DFT results

When Cs2MnF5 [P4/mmm] is calculated with r2SCAN meta-GGA, the atomic volume is 21.6 Å³/atom.
Measurements on unstrained BP (F-43m) find a volume of 11.68 Å³/atom (diffraction). We ran PET-OMat-S (machine-learned potential) on wurtzite boron monophosphide (uniaxial strain ε = +1.6% along [11-20]) and found that its atomic volume is 11.9 Å³/atom.
When TiMoN [P4/nmm] is calculated with PET-OMat-S (machine-learned potential), the atomic volume is 12.0 Å³/atom.
When orthorhombic BaCu2In [Pmma] is calculated with r2SCAN meta-GGA, the atomic volume is 23.7 Å³/atom.
As measured, Li2PtAl (F-43m) has a volume of 13.47 Å³/atom (diffraction). We ran DFT (PBEsol) on cubic Li2PtAl [F-43m] and found that its atomic volume is 13.4 Å³/atom.
When LaAgOSe [P4/nmm] (+2% uniaxial strain along [001]) is calculated with PBEsol+D3, the atomic volume is 19.1 Å³/atom.
When zinc-blende BeSe [F-43m] is calculated with MACE-MPA-0 (machine-learned potential), the atomic volume is 17.8 Å³/atom.
We ran r2SCAN meta-GGA on monoclinic Hg4Se2STe [Pm] and found that its atomic volume is 30.1 Å³/atom.
When triclinic Al2Cl2I3Br [P1] is calculated with rVV10, the atomic volume is 30.8 Å³/atom.
We ran DFT (PBEsol) on Ca4AsP11 [P1] and found that its atomic volume is 21.0 Å³/atom.
We ran PET-OMAD-S (machine-learned potential) on TlPSSe2 [Immm] and found that its atomic volume is 25.5 Å³/atom.
When orthorhombic ScGa2AlN4 [Pmm2] is calculated with r2SCAN meta-GGA, the atomic volume is 11.9 Å³/atom.
Experiment gives SiC (P3m1) at ambient pressure a volume of 10.34 Å³/atom (diffraction). We ran optB86b-vdW on 10H-carborundum [P3m1] (at 16 GPa) and found that its atomic volume is 9.8 Å³/atom.
We ran PET-OMAD-S (machine-learned potential) on orthorhombic InAl3P3Sb [Pmm2] (under biaxial strain of +3% in the (001) plane) and found that its atomic volume is 24.1 Å³/atom.
We ran DFT (PBEsol) on tetragonal Sc2ZnAl [P4/mmm] (under biaxial strain of +1% in the (110) plane) and found that its atomic volume is 18.7 Å³/atom.
When trigonal Co2AlGe2 [P-3m1] (under biaxial strain of +2% in the (0001) plane) is calculated with HSE06 hybrid DFT, the atomic volume is 13.4 Å³/atom.